Simulation summary

compound & space group & case & theory & remark & result & measured \\
\hline
La$_3$Ru$_2$ & R$\bar{3}$c, #167 & neutral hydrogen interstitial defect, 30-atom host supercell, La-rich regime & PET-OMAD-S (machine-learned potential) & - & defect formation enthalpy ΔH$_f$ -0.67 eV & - \\
LaMnAl$_{11}$ & P$\bar{1}$, #2 & aluminum-site mercury (next to 10 Al), 1 of 22 replaced & r2SCAN & - & substitutional energy 0.63 eV & - \\
TiAu2 & I4/mmm & (101) surface, 15.8 Å film & SOGGA & - & total magnetic moment per atom 0.13 Bohr magnetons per atom & - \\
(100)-oriented TiWCu surface & P4/nmm, #129 & 4.7 Å thick film & r2SCAN & - & work function φ 3.83 eV & - \\
VNbO$_4$ & Pmma, #51 & vanadium-site hafnium, 1 of 4 replaced & mBEEF & - & theoretical maximum gap around the Fermi energy 1.580 eV; theoretical ε(lowest unoccupied) − ε(highest occupied) 0.067 eV & - \\
RbNaS & P4/nmm, #129 & - & HSE06 & - & average volume per atom 28.0 Å^3/atom & volume = 27.78 Å³/atom (diffraction) \\
Mg2SiO4 & Fd-3m & Sb substituting for Mg, 1 in 16 & r2SCANh & doubtful & theoretical maximum gap around the Fermi energy 1.921 eV & undoped Mg2SiO4 (forsterite, Pnma): band gap = 8.8 eV (298 K, approximate value) \\
(010)-oriented Sc$_6$As$_5$Se surface & C2/m, #12 & 11.5 Å thick film & LDA & - & density of states within about 0.2 eV of the Fermi energy 0.360 states/eV per atom & - \\
TaB$_2$ & P$\bar{3}$m1, #164 & tantalum-site barium, 1 of 18 replaced & HSE06 & - & density of states within about 0.4 eV of the Fermi energy 0.257 states/eV per atom & - \\
CaPtGa & P$\bar{6}$m2, #187 & - & PBEsol & - & density of states within about 0.4 eV of the Fermi energy 0.547 states/eV per atom & - \\
(11$\bar{2}$0)-oriented PdAuSnSb surface & P3m1, #156 & 8.4 Å thick film & PBEsol & - & E$_{surf}$ 0.85 J m⁻² & - \\
delafossite PtCoO$_2$ & - & cobalt-site nickel, 25% Ni substitution & PBEsol+SOC & - & net spin magnetisation per cell 1.313 μ_B; highest spin magnetic moment among all atomic sites 0.935 μ_B; largest absolute orbital contribution to an atom's magnetic moment 0.066 μ_B & - \\
InRhF6 & C2/m & - & r2SCAN-L & doubtful & hole effective mass m$_h$* harmonically averaged over directions 8.092 m0 & - \\
RhCo2Ni3Al6 & P4mm & - & PBEsol & - & lattice constant a 2.868 Å; unit-cell edge length c 17.27 Å & - \\
La4Sc & I4/mmm & (101) surface, 10.7 Å film & rMS-RPBEl & - & work function φ 2.70 eV & - \\
ScRh$_3$B & Pm$\bar{3}$m, #221 & neutral vacancy on the boron sublattice, calculated in a cell of 35 atoms & PBEsol & - & density of states within about 0.4 eV of the Fermi energy 0.633 states/eV per atom & - \\